Within MACE-MPA-0+D3(BJ) (machine-learned potential), GeSSe [#156] is found to have a volume per atom of 20.4 Å³ per atom. Within rVV10, CaC2-type lanthanum dicarbide is found to have a mean density of states in a window of roughly ±0.4 eV centred on E_F of 0.354 states/eV per atom. Within BLYP, a neutral Cu-on-Tl antisite defect in Cu2TlTe2 [#139] (25 atoms per supercell, pure elements as reference) (remark: doubtful: it includes the strain energy of another functional's geometry) is found to have a formation enthalpy of 1.21 eV. Within PET-MAD-S 1.6+D3(BJ) (machine-learned potential), SrCa2F6 [#71] is found to have a lowest zone-center optical phonon frequency (negative if imaginary) of 133.0 cm^-1. Within GGA-PBEsol, a neutral P self-interstitial in ordered AlP0.75As0.25 [#6] (supercell size: 32 atoms) (remark: doubtful) is found to have a M_tot per cell of 0.333 μ_B and a highest spin moment of any atom of 0.040 μ_B. Within GGA-PBE, a sheet of 1T-PtSe2 [P-3m1] (3 layers) (remark: doubtful: it includes the strain energy of another functional's geometry) is found to have a cleavage energy E_cl of -0.10 J/m^2. When InNbO4 (P2/c) is measured, a = 4.836, b = 5.771, c = 5.144 Å (powder X-ray diffraction, on the paper's own axes). indium niobate [#13] was studied in r2SCAN meta-GGA, where its unit-cell edge length a equals 4.862 Å, its unit-cell edge length b equals 5.804 Å and its cell length c equals 5.158 Å. A slab cut parallel to the (100) plane of NaGa4 (ca. 8 Å thick, outermost gallium exchanged for indium) was studied in GGA-PBEsol, where its vacuum work function equals 3.92 eV. Within GGA-PBEsol, a neutral As self-interstitial in In3Al3P5As [#156] (36 atoms per supercell, pure elements as reference) is found to have a formation enthalpy of 2.40 eV. Within HSE06@PBE, the (0001) surface of hexagonal diamond Si [P63/mmc] (15.8 Å film, hydrogen-capped) is found to have an E_vac − E_CBM of 3.58 eV. The (0001) surface plane of ScCd3 [#194] (9.6 Å slab) was studied in r2SCAN meta-GGA, where its vacuum work function equals 3.97 eV. Experiment gives ZnS (phase not stated) an ionisation energy of 7.5 eV (photothreshold). The (10-10) surface plane of 2H-zinc sulphide (13.1 Å slab) was studied in GGA-PBEsol, where its E_vac − E_VBM equals 5.96 eV. The (111) surface plane of Mn3Ge [#221] (8.3 Å slab) was studied in GGA-PBEsol, where its mean density of states in a window of roughly ±0.2 eV centred on E_F equals 1.284 states/eV per atom, its spin polarization near the Fermi level equals 9.09 % and its highest spin moment of any atom equals 2.139 μ_B. Substitutional vanadium on the Ti site in TiPN3 [#38] (1 out of 6) was studied in r2SCAN meta-GGA, where its M_tot per cell equals 1 μ_B and its highest spin moment of any atom equals 0.827 μ_B. Within GGA-PBEsol, the (11-20) surface plane of GaBP2 [#156] (3.5 Å slab) is found to have an E_vac − E_CBM of 4.39 eV. Within PBE+D3(BJ), substitutional Sb on the Sn site in TiSnSe4 [#156] (1 out of 4) is found to have a ΔE_sub of 0.64 eV.